Computed values

crystal  symmetry  method  remark  enthalpy of formation [eV/atom]  lab value
cubic Si₃As₄  Fd3̄m  DFT (LDA)  -  0.13  -
orthorhombic AgCu₅  Cmmm  AM05  doubtful: it includes the strain energy of another functional's geometry  0.06  -
tetragonal Pd₂AgSn  P4/mmm  PET-OMat-S (machine-learned potential)  -  -0.32  -
orthorhombic Ni₄AgIn  Cmmm  rev-vdW-DF2  -  0.05  -
orthorhombic YAl₂GaN₄  Pmm2  DFT-HSE06  -  -1.13  -
rhombohedral CaCu₄P₂  R3̄m  DFT-r2SCAN  -  -0.48  -
hexagonal Ta₂HfB₆  P6/mmm  mBEEF  -  -0.74  -
orthorhombic Mo₄Cu₃Pt  Fmm2  DFT-r2SCAN  -  0.10  -
monoclinic ordered YTa₀.₅Nb₀.₅O₄  P2  DFT-r2SCAN  -  -3.52  -
ScInAlN3  P-3m1  DFT-PBEsol  -  -0.99  -
alpha-germanium(II) selenide  Pnma  DFT-HSE06  doubtful: it includes the strain energy of another functional's geometry  -0.20  formation enthalpy = -50.3 kJ/mol (298.15 K, fluorine combustion calorimetry)
trigonal InGaAl₄N₆  P3m1  PBEsol+D3(BJ)  doubtful: it includes the strain energy of another functional's geometry  -1.24  -
tetragonal Sn₂CGe  I4̄2d  DFT-HSE06  doubtful: it includes the strain energy of another functional's geometry  0.55  -
orthorhombic AgCNS  Pnnm  DFT-r2SCAN  -  0.17  AgCNS (C2/c): formation enthalpy = 88 kJ/mol (298 K)
KRbSrZn2Se4  Cm  SevenNet-l3i5+D3(BJ) (machine-learned potential)  -  -1.20  -
monoclinic W₅Nb₃  Pm  MACE-MPA-0 (machine-learned potential)  -  0.13  -
orthorhombic Sr₂Ag₂AsPO₈  Amm2  r²SCAN+D4  -  -2.12  -
rhombohedral Pb₇Se₄Te₃  R3m  MACE-MPA-0 (machine-learned potential)  -  -0.51  -
orthorhombic WAg₂Ni  Pmmm  DFT-HSE06  -  0.76  -
hexagonal Ta₃AlB₈  P6/mmm  DFT (LDA)  -  -0.55  -
orthorhombic ZrTa₃Al₂  Fmm2  DFT-HSE06  -  -0.26  -
cubic Zr₃SiC  Pm3̄m  DFT-HSE06  -  -0.52  -
monoclinic Y₄GaN₅  C2/m  DFT (LDA)  doubtful: it includes the strain energy of another functional's geometry  -1.87  -
orthorhombic LaAuSi  Pmmm  DFT-HSE06  doubtful: it includes the strain energy of another functional's geometry  -0.90  -
CdZn6Se7  R3m  DFT-r2SCAN  -  -0.82  -
rhombohedral BeHgMg₂Te₄  R3m  DFT-r2SCAN  -  -0.63  -
Ca2AuN  R-3m  DFT (LDA)  -  -0.95  -
orthorhombic InGaAlP₃  C222₁  DFT (LDA)  doubtful: it includes the strain energy of another functional's geometry  -0.42  -
monoclinic ordered ScBr₂I₀.₅Cl₀.₅  Cm  r²SCAN+D3(BJ)  -  -2.15  -
cubic YScZnAg  F4̄3m  DFT (LDA)  -  -0.34  -
rhombohedral ordered In₀.₃₇₅Al₀.₆₂₅P₀.₇₅Sb₀.₂₅  R3m  DFT (LDA)  doubtful: it includes the strain energy of another functional's geometry  -0.29  -
rhombohedral ScKS₂  R3̄m  DFT-PBEsol  -  -1.82  -